| compound | space group | case | functional | remark | result | expt. |
|---|---|---|---|---|---|---|
| B2 Hf1 Ta1 | Amm2, no. 38 | - | rev-vdW-DF2 | - | volume 12.0 Å³ per atom | - |
| CsRb2Au3Bi2 | R-3m | - | rev-vdW-DF2 | - | volume 34.5 Å³ per atom | - |
| Al2 Li2 S3 Se1 | C2, no. 5 | - | mBEEF | - | formation energy -1.44 eV per atom | - |
| La2GaNiO6 | R-3 | - | HSE06 | - | volume 11.5 Å³ per atom | - |
| orthorhombic Sb2Se3 | - | biaxial ε∥ = -3%, (100) plane | HSE06+D3 | - | longest distance from Se to its first shell of neighbours 2.751 Å; strain normal to the (100) plane 4.208 % | - |
| Hg1 Mg2 Te6 Zn3 | P3m1, no. 156 | - | PBEsol | - | electron effective mass 0.08 electron masses | - |
| K3 S1 Sc3 Se2 Te3 | Cm, no. 8 | - | PBEsol | - | static dielectric constant 16.4 | - |
| Hf2 Mo1 | I4/mmm, no. 139 | lattice fixed to that of Ti2Mo | r²SCAN | - | lowest optical phonon at the zone centre (negative if imaginary) 107.5 cm⁻¹ | - |
| wurtzite ZnSe | P63mc, no. 186 | -0.5% [11-20] uniaxial strain | r²SCAN | - | calculated smallest direct gap 1.904 eV | unstrained ZnSe (wurtzite, P63mc): band gap 2.83 eV |
| Au2 Co1 Ru1 | I-4m2, no. 119 | - | HSE12s | - | calculated band gap 0.00 eV | - |
| Ca2SrBr6 | P-62m | - | HSE06+BSE | - | refractive index at 589 nm with excitons 2.108 | - |
| Cu2InAlSe2S2 | P1 | - | HSE06 | - | formation energy -0.75 eV per atom | - |
| Al6 Si5 | R-3c, no. 167 | biaxial ε∥ = -1.6%, (0001) plane | PBEsol | - | energy relative to the unstrained cell 4.816 meV/atom; mean in-plane stress, positive in tension -2.568 GPa | - |
| Al1 Ca1 Mg1 Zn2 | I-4m2, no. 119 | biaxial ε∥ = -0.75%, (001) plane | PBEsol | - | density of states within about 0.2 eV of the Fermi level 0.499 states/eV per atom; energy relative to the unstrained cell 0.804 meV/atom; mean in-plane stress, positive in tension -0.629 GPa | - |
| Mo2 P3 | P-6m2, no. 187 | biaxial ε∥ = +1.5%, (0001) plane | OFR2 | - | density of states within about 0.2 eV of the Fermi level 0.210 states/eV per atom; energy relative to the unstrained cell 5.678 meV/atom; mean in-plane stress, positive in tension 3.907 GPa | - |
| L12 ZrAl3 | - | pressurized to 12 GPa | r²SCAN | - | lowest optical phonon at the zone centre (negative if imaginary) 252.2 cm⁻¹ | - |
| Mo2 Nb5 V1 | C2, no. 5 | -4.5% [100] uniaxial strain | mBEEF | - | volume 16.3 Å³ per atom | - |
| Ag5 F1 H4 | R-3m, no. 166 | - | r2SCAN+D3(BJ) | doubtful: the gap is so narrow that the bands may be inverted | electron effective mass 0.07 electron masses | - |
| Al3 Ni2 Ta1 | P4/mmm, no. 123 | - | r²SCAN | - | density 7.901 g/cm³; mean distance to the nearest neighbour 2.534 Å; lattice constant a 2.850 Å; lattice constant c 9.812 Å; mean distance from the Ta site to its 12 nearest neighbours 2.857 Å | - |
| Pb3O4 | Pbam | -1.5% biaxial strain in the (100) plane | r²SCAN | - | volume 16.7 Å³ per atom | unstrained Pb3O4 (P42/mbc): volume 18.20 Å³/atom (293 K, diffraction) |
| hafnon (HfSiO4) | - | pressurized to 20 GPa | HSE06 | - | calculated smallest direct gap 7.603 eV | - |
| half-Heusler NaCdAs | - | - | LDA | - | volume 22.0 Å³ per atom | NaCdAs (Pnma): volume 22.71 Å³/atom (diffraction) |
| CrAl3 | I4/mmm | - | PBEsol+DMFT | - | largest lasting moment of a d shell in the paramagnet 1.704 μB; largest instantaneous moment of a d shell 2.506 μB | - |
| SrLaAsS | R3m | - | PBEsol | doubtful | static dielectric constant 23.1 | - |